DFT results

- Au3GaAl8 (R3m): r²SCAN compression modulus 100 GPa
- Cs11Sb3O13 (P1), compare: mixture: PBEsol against the same mixture relaxed again energy above the competing phase assemblage at the GGA-PBEsol level 33 meV atom⁻¹
- λ-Ta2O5: HSE computed smallest direct gap 3.75 eV [expt.: Ta2O5 (Amm2): band gap = 4.0 eV (powder, diffuse reflectance)]
- Th2Ge2SiTe (Cmm2): r²SCAN atomic volume 24.8 Å³ per atom
- S6O17 (P1): r²SCAN shear modulus of elasticity 5 GPa, Young modulus 13 GPa
- HgBe7Te8 (Pm), interstitial H: r2SCAN, against HSE06's band edges EC − ED 1.33 eV, acceptor CTL w.r.t. VBM 0.26 eV, ionisation energy of the defect's deepest level with respect to the closer band edge 0.26 eV, defect formation energy of the +1 hydrogen interstitial at the valence band edge with respect to gaseous H2 1.63 eV
- Zr3ReN6 (Cmc21), (110) surface: r²SCAN E_vac − E_VBM 3.65 eV
- BaPt2O4 (P-1): r²SCAN maximum magnetic moment on an individual atom 0.23 Bohr magnetons, volume magnetization μ0M 0.01 T, Fermi-level spin polarization magnitude 24 %, energy advantage of parallel spin alignment over the best alternative arrangement -7 meV per magnetic atom
- CsHg2AuSi2Te6 (011) surface (P2/c): r2SCAN+rVV10 E_surf 0.16 J/m^2
- Mg2HgCdS4 (I-42m): HSE magnetic moment per atom 0.00 μB/atom
- NaSrPd4Si4 (001) surface (P4/mmm), sites: 2: RPA, on RPBE's structures RPA adsorption energy of H -0.15 eV, E_ads^RPA(CO) -0.07 eV, ΔE_H* − ΔE_CO* at the RPA level -0.09 eV
- Na2CdGeO4 (Pc): r²SCAN shear modulus of elasticity 23 GPa, Young modulus 63 GPa
- Rh2Ge3Te3 (P1): r2SCAN+rVV10 compression modulus 99 GPa
- KB2C4N (P-1): r2SCAN+rVV10 mass density 1.97 g/cm³, decomposition energy (negative if stable) 40 meV atom⁻¹, cohesive energy Ec 6.58 eV atom⁻¹
- LiCaLaWO6 (P-1): r²SCAN formation energy -3.00 eV atom⁻¹
- SeO2 (Pmc21): r²SCAN shear modulus of elasticity 14 GPa, Young modulus 35 GPa
- KLa2AlSe5 (I4/mcm): r²SCAN shear modulus of elasticity 27 GPa, Young modulus 67 GPa
- Cu4Pd12S7 (110) surface (I-43m): r²SCAN (remark: on the CuPd2 side of (110), with the saddle 0.64 eV below the gas) energy barrier for dissociating gaseous H2 on the surface (r²SCAN) 0 eV
- LiPtRhO4 (Imma): a fit to the RPA's screening (on r2SCAN's bands) range-separation parameter of the model dielectric function 1.39 Å⁻¹
- Ti2W (21-30) surface (P-3m1): r²SCAN work function 4.12 eV
- BaSi2O2N2 (100) surface (Pbcn), against: ZnO: band alignment in G0W0 (on r2SCAN's bands) E_CBM − E_CBM(ZnO) at the G₀W₀ level 6.10 eV, G0W0 valence band offset (hole barrier) from ZnO -3.48 eV, minimum carrier injection barrier from ZnO in G0W0 -3.48 eV
- Cs2GeCl4 (311) surface (Fmm2): r2SCAN+rVV10 E_surf 0.20 J/m^2
- In3SbS2 (010) surface (Pmn21): r2SCAN+rVV10 work function 3.99 eV
- Nb3MoPdHg3C2 (P-3m1): r²SCAN mass density 11.44 g/cm³, decomposition energy (negative if stable) 136 meV atom⁻¹, cohesive energy Ec 4.82 eV atom⁻¹, density of states at the Fermi energy 0.47 per eV per atom
- Zn8Ga3CrO8N4 (P1): r²SCAN formation energy -1.26 eV atom⁻¹
- NiIrGa2 (Fm-3m): r²SCAN atomic volume 13.1 Å³ per atom
- Bi4O7 (P-1): r2SCAN+rVV10 mass density 9.32 g/cm³, decomposition energy (negative if stable) -9 meV atom⁻¹, cohesive energy Ec 4.00 eV atom⁻¹
- CrO(PO4) (Pnma), (101) slab: r²SCAN E_vac − E_VBM 7.21 eV
- Ga3AsS3 (Cm): HSE computed band gap 2.70 eV
- SnGe2Si (P-4m2): r²SCAN atomic volume 24.8 Å³ per atom
- Hf15OsO32 (P1): the study of doping limits (r2SCAN, against HSE06's band edges) depth of the n-type pinning level below the bottom of the conduction band 1.24 eV
- Sc2SbSe (R-3m): r²SCAN formation energy -1.46 eV atom⁻¹